Computed values

Calculations on Zn3Bi (I4/mmm) with r²SCAN yield a density of 8.521 g/cm^3, a mean nearest-neighbor separation of 3.028 Å, a length of lattice vector a of 4.305 Å, a lattice constant c of 8.521 Å and an average Bi-site bond length (12 nearest neighbors) of 3.034 Å.

Calculations on WSiC2 (P3m1) ((0001)-plane biaxial strain: -1%) with GGA-PBE yield a strain perpendicular to the (0001) plane of 0.524 %.

With GGA-PBE, we obtain for LaCuOS (P4/nmm) a cell volume per atom of 17.1 Å³/atom. Measurements on LaCuOS (P4/nmm) find a volume of 17.00 Å³/atom (diffraction).

Calculations on ZnSiO3 (Ibam) (uniaxially strained by +2.4% along [001], zero transverse strain) with PET-OMat-S (machine-learned potential) yield a strain energy per atom of 7.325 meV/atom and a uniaxial stress σ (positive in tension) of 6.719 GPa.

With PET-OMat-S (machine-learned potential), we obtain for TiCoSi (P-62m) (+1.5% uniaxial strain along [0001], other dimensions held) a strain energy per atom of 2.258 meV/atom and a uniaxial stress σ (positive in tension) of 3.714 GPa.

With GGA-PBE, we obtain for chalcopyrite ZnSiP2 (I-42d) a m_e* of 0.36 m_e. Experimentally, it has an electron mass of 0.4 m_e (single crystal).

With vdW-DF-cx, we obtain for V3ReS6Se2 (P3m1) a magnetization M of 0.12 μB/atom.

Calculations on CuH4CoO4 (P-1) (uniaxial [100] strain of -1.6%) with rVV10 yield a distance from Cu to its farthest first-shell neighbor of 2.035 Å and an average transverse strain of 0.558 %.

With LAK, we obtain for TaHfCN (R3m) a cell volume per atom of 11.7 Å³/atom.

With GGA-PBEsol, we obtain for CoAg (P63/mmc) a cell volume per atom of 13.8 Å³/atom.

With GGA-PBE, we obtain for RbKHgO2 (I4mm) (uniaxial [001] strain of +2.4%) (remark: doubtful) a shortest bond length from O to its first coordination sphere of 2.008 Å and a distance from O to its farthest first-shell neighbor of 2.011 Å.

Calculations on TiS (P4/nmm) with GGA-PBEsol (remark: doubtful: it relaxed to a cell whose proportions differ from the given one's by over 8%) yield a cell volume per atom of 14.8 Å³/atom. Experiment gives TiS (R-3m) a volume of 14.86 Å³/atom (diffraction).

With SevenNet-l3i5 (machine-learned potential), we obtain for Mg3ZnF8 (Imm2) an incompressibility of 90 GPa.

With r²SCAN, we obtain for Ti3Pb (P63/mmc) (+2.4% biaxial strain in the (0001) plane) a strain perpendicular to the (0001) plane of -1.668 %.

Calculations on Pd3NiSi4 (R3) with MACE-MPA-0 (machine-learned potential) yield a Voigt–Reuss–Hill shear modulus of 26.73 GPa, an isotropic Young's modulus in the Voigt–Reuss–Hill (VRH) scheme of 75.35 GPa, an elastic stiffness constant C11 of 161.7 GPa, an elastic stiffness constant C12 of 120.4 GPa, an elastic stiffness constant C13 of 111.0 GPa and an elastic stiffness constant C33 of 256.2 GPa.

With rev-vdW-DF2, we obtain for PbZnSSe (R3m) a cell volume per atom of 28.5 Å³/atom.

With LAK, we obtain for L12 Ni3Fe a magnetization M of 1.40 μB/atom. As measured, Ni3Fe (Pm-3m) has a saturation moment per atom of 1.183 μB (magnetic induction).

Calculations on MoReS2Te2 (Imm2) with vdW-DF-C09 yield a D(E) averaged from about 0.4 eV below to about 0.4 eV above E_F of 0.409 states/eV per atom.

Calculations on MgZrO3 (P4mm) with MACE-MPA-0 (machine-learned potential) yield a formation energy of -2.91 eV per atom.

Calculations on CaZrO2Se (P4/mmm) with GGA-PBEsol yield a cell volume per atom of 18.1 Å³/atom.

Calculations on NiB (Cmcm) (uniaxial [001] strain of -0.75%) with GGA-PBEsol yield a minimum optical phonon frequency ω_min at the Γ point (imaginary modes negative) of 210.6 cm-1.

With SevenNet-0 (machine-learned potential), we obtain for marcasite-type RuAs2 (uniaxial [010] strain of +1.5%) a cell volume per atom of 17.3 Å³/atom. When unstrained RuAs2 (Pnnm) is measured, the volume is 16.61 Å³/atom (diffraction).

With MACE-MPA-0 (machine-learned potential), we obtain for TiSiN (I41md) a cell volume per atom of 11.4 Å³/atom.

With GGA-PBEsol, we obtain for SrPbTi2O6 (Fm-3m) a cell volume per atom of 11.9 Å³/atom.

With LDA, we obtain for Rb2BrI (P4/mmm) a cell volume per atom of 33.9 Å³/atom.

With LDA, we obtain for a sheet of MoTe2 a length of lattice vector a of 3.467 Å, a mean nearest-neighbor separation of 2.688 Å, a thickness t measured between outermost atomic centres of 3.589 Å, a shortest bond length from Mo to its first coordination sphere of 2.688 Å and a distance from Mo to its farthest first-shell neighbor of 2.688 Å.

With SevenNet-0 (machine-learned potential), we obtain for MgCd2ZnS4 (Pmmm) (under 9 GPa) a cell volume per atom of 17.5 Å³/atom.

Calculations on Mg3HgS4 (P3m1) with HSE06@PBE yield a calculated lowest direct bandgap of 2.275 eV.

With PET-MAD-S 1.6 (machine-learned potential), we obtain for Ti4CN3 (C2/m) (uniaxial [100] strain of -0.8%) a cell volume per atom of 9.7 Å³/atom.

With PET-MAD-S 1.6 (machine-learned potential), we obtain for trigonal Te (uniaxial [0001] strain of +1.2%) (remark: without LO-TO splitting) a highest optical phonon frequency at Γ of 136 cm-1. As measured, unstrained Te (trigonal, P3121) has a highest zone-centre phonon of 140 cm⁻¹ (300 K, Raman scattering).

With PBE+rVV10L, we obtain for Cs2PdC2 (P-3m1) a cell volume per atom of 29.3 Å³/atom. In experiments on Cs2PdC2 (P-3m1), the volume is 29.02 Å³/atom (diffraction).

Calculations on an atomically thin sheet of ReSeTe with LDA yield an E_vac − E_F of 3.90 eV.